Calculated properties

Formula  Space group  System  experiment  Method  Remark  Result
HfPtSe2Te2  -  sheet  -  HSE06@PBE  doubtful  ionization potential 4.97 eV
ordered PtS0.2SeTe0.8  P3m1, No. 156  -1% equibiaxial strain in (0001)  -  DFT-LDA  -  calculated band gap 0.00 eV
Co3Ag  Pmmm  +1.5% biaxial strain in the (001) plane  -  GGA-PBEsol  -  density of states within about 0.2 eV of the Fermi level 1.104 states/eV per atom; mean Fermi velocity 2.776 10⁵ m/s; spin polarisation near the Fermi level -72.55 %; largest spin moment on one atom 1.705 μB; mean in-plane stress, positive in tension 4.212 GPa
Re2V2TaSc  Imm2, No. 44  -  -  MACE-MPA-0 (machine-learned potential)  -  formation energy -0.20 eV/atom
purple gold (AuAl2)  -  -  volume 18.00 Å³/atom (diffraction)  PET-OMat-S (machine-learned potential)  -  volume 18.5 Å³/atom
AlLiPI  P63mc, No. 186  -  -  PET-MAD-S 1.6 (machine-learned potential)  -  volume 26.4 Å³/atom
SnNbS2Se2  P-6m2, No. 187  at p = 6 GPa  -  TPSS  doubtful  density of states at the Fermi level 0.437 states/eV per atom
Mg3P2  Pn-3m, No. 224  -  -  GGA-PBEsol  without LO-TO splitting  highest zone-center phonon 383 cm-1
InBAsSb  P3m1, No. 156  -  -  PBE+D3  -  bulk modulus 66 GPa
antiperovskite Sr3NSb  -  -  -  GGA-PBEsol  -  volume 27.0 Å³/atom
Ge5Sn  R32, No. 155  -  -  PW91  -  volume 21.0 Å³/atom
AlInSe3  R32, No. 155  -  -  MACE-MPA-0 (machine-learned potential)  without LO-TO splitting  highest zone-center phonon 252 cm-1
ordered Mg0.25Hg0.75S  Pm, No. 6  -  -  r²SCAN  -  calculated smallest direct gap 0.603 eV
PbGeSi2O8  P3m1, No. 156  -  -  GGA-PBE  -  hole mass (harmonic mean over directions) 2.717 m_e
Mo2VAs  I-42m, No. 121  -  -  GGA-PBE  -  calculated gap between filled and empty bands at the mesh's k-points, which can be wider than the band gap (0 if under 0.1 eV) 0.00 eV
ordered Ge0.5Si0.5O2  I-4, No. 82  -  -  GGA-PBEsol  -  electron effective mass 0.55 m_e